With r2SCAN meta-GGA, we obtain for orthorhombic SrCdCu4O6 (space group Pmm2) ((001)-plane biaxial strain: +3.6%) an a-axis length of 4.106 Å, a b-axis lattice constant of 11.13 Å, a lattice parameter c of 3.398 Å, a mass per unit volume of 5.880 g/cm³, an average distance from each atom to its closest neighbor of 1.988 Å and a minimum first-shell coordination distance d_min of Cd of 2.267 Å.
Calculations on Ca2SSe (space group R-3m) with r2SCAN meta-GGA yield an a-axis length of 4.116 Å, a lattice parameter c of 20.18 Å, a mass per unit volume of 3.216 g/cm³, an average distance from each atom to its closest neighbor of 2.895 Å, a minimum first-shell coordination distance d_min of Ca of 2.878 Å and a longest Ca bond length in the first coordination shell of 2.946 Å.
With r2SCAN meta-GGA, we obtain for tetragonal Zr2As (space group I4/mmm) ([001] axis strained uniaxially by -2%) an a-axis length of 3.964 Å, a lattice parameter c of 14.92 Å, a mass per unit volume of 7.294 g/cm³, an average distance from each atom to its closest neighbor of 2.759 Å, a minimum first-shell coordination distance d_min of Zr of 2.737 Å and a longest Zr bond length in the first coordination shell of 2.864 Å.
With r2SCAN meta-GGA, we obtain for monoclinic Sr2Hf3O8 (space group C2/m) (P = 1.5 GPa) an a-axis length of 11.79 Å, a b-axis lattice constant of 6.496 Å, a lattice parameter c of 5.436 Å, a mass per unit volume of 7.159 g/cm³, an average distance from each atom to its closest neighbor of 2.120 Å and a minimum first-shell coordination distance d_min of Hf of 2.033 Å.
As measured, unstrained RuO2 (tetragonal, P42/mnm) has a = 4.51, c = 3.11 Å and a density of 6970 kg/m³ (298 K). Calculations on tetragonal RuO2 (ruthenia) (space group P42/mnm) ((110)-plane biaxial strain: +2%) with r2SCAN meta-GGA yield an a-axis length of 4.504 Å, a lattice parameter c of 3.170 Å, a mass per unit volume of 6.877 g/cm³, an average distance from each atom to its closest neighbor of 1.951 Å, a minimum first-shell coordination distance d_min of O of 1.926 Å and a longest O bond length in the first coordination shell of 2.022 Å.
With r2SCAN meta-GGA, we obtain for tetragonal Rh3Pt3Au2Zn4 (space group I4/mmm) an a-axis length of 4.209 Å, a lattice parameter c of 19.63 Å, a mass per unit volume of 14.80 g/cm³, an average distance from each atom to its closest neighbor of 2.618 Å, a minimum first-shell coordination distance d_min of Rh of 2.575 Å and a longest Rh bond length in the first coordination shell of 3.026 Å.
In experiments on Sr2Sn (NiSiTi type, Pnma) at ambient pressure, the density is 4.29 g/cm³ (X-ray diffraction). With r2SCAN meta-GGA, we obtain for cubic Sr2Sn (space group Fm-3m) (P = 4 GPa) an a-axis length of 7.704 Å, a mass per unit volume of 4.270 g/cm³, an average distance from each atom to its closest neighbor of 3.336 Å, a minimum first-shell coordination distance d_min of Sr of 3.336 Å, a longest Sr bond length in the first coordination shell of 3.336 Å and a volume change of -11.06 %.
With r2SCAN meta-GGA, we obtain for hexagonal Pt2Te (space group P63/mmc) ([1-100] axis strained uniaxially by +3%) an a-axis length of 3.987 Å, a lattice parameter c of 8.756 Å, a mass per unit volume of 14.56 g/cm³, an average distance from each atom to its closest neighbor of 2.698 Å, a minimum first-shell coordination distance d_min of Pt of 2.698 Å and a longest Pt bond length in the first coordination shell of 2.898 Å.
Calculations on monoclinic Ti5In (space group P2/m) with r2SCAN meta-GGA yield an a-axis length of 4.149 Å, a b-axis lattice constant of 4.106 Å, a lattice parameter c of 6.610 Å, a mass per unit volume of 5.500 g/cm³, an average distance from each atom to its closest neighbor of 2.870 Å and an average distance between In and its 12 nearest neighbours of 2.961 Å.
When Y2S3 (δ, P21/m) is measured, the density is 3.87 g/cm³. Calculations on orthorhombic Y2S3 (diyttrium trisulfide) (space group Fddd) with GGA-PBEsol yield an a-axis length of 7.871 Å, a b-axis lattice constant of 10.96 Å, a lattice parameter c of 23.31 Å, a mass per unit volume of 3.621 g/cm³ and an average distance from each atom to its closest neighbor of 2.699 Å.
With HSE06 hybrid DFT, we obtain for Cd4S3Te (space group Cm) (-0.5% uniaxial strain along [100]) an a-axis length of 15.73 Å, a b-axis lattice constant of 4.295 Å, a lattice parameter c of 7.404 Å, a mass per unit volume of 5.045 g/cm³, an average distance from each atom to its closest neighbor of 2.586 Å and a minimum first-shell coordination distance d_min of S of 2.540 Å.
Calculations on cubic ZrCo3B (space group Pm-3m) with r2SCAN meta-GGA yield an a-axis length of 3.839 Å, a mass per unit volume of 8.184 g/cm³ and an average distance from each atom to its closest neighbor of 2.078 Å.
Calculations on AcAg2BSe3S (space group P1) with r2SCAN meta-GGA yield an a-axis length of 6.099 Å, a b-axis lattice constant of 6.173 Å, a lattice parameter c of 6.183 Å, a mass per unit volume of 6.718 g/cm³, an average distance from each atom to its closest neighbor of 2.293 Å and a minimum first-shell coordination distance d_min of Se of 2.083 Å.
With GGA-PBEsol, we obtain for CoCu2Ni (space group C2/m) an a-axis length of 4.275 Å, a b-axis lattice constant of 2.467 Å, a lattice parameter c of 8.327 Å, a mass per unit volume of 9.392 g/cm³, an average distance from each atom to its closest neighbor of 2.467 Å and an average distance between Ni and its 12 nearest neighbours of 2.477 Å.
Experimentally, Cu2HgGeS4 (I-42m) has a = 5.49 Å and a density of 5.53 g/cm³ (stannite, 300 K, X-ray). Calculations on stannite Cu2HgGeS4 with r2SCAN meta-GGA yield an a-axis length of 5.507 Å, a lattice parameter c of 10.49 Å, a mass per unit volume of 5.515 g/cm³, an average distance from each atom to its closest neighbor of 2.304 Å, a minimum first-shell coordination distance d_min of Cu of 2.299 Å and a longest Cu bond length in the first coordination shell of 2.299 Å.
Calculations on trigonal LaScNi2Sn2 (space group P-3m1) (P = 2 GPa) with r2SCAN meta-GGA yield an a-axis length of 4.420 Å, a lattice parameter c of 7.269 Å, a mass per unit volume of 7.272 g/cm³, an average distance from each atom to its closest neighbor of 2.736 Å, a minimum first-shell coordination distance d_min of La of 3.306 Å and a longest La bond length in the first coordination shell of 3.634 Å.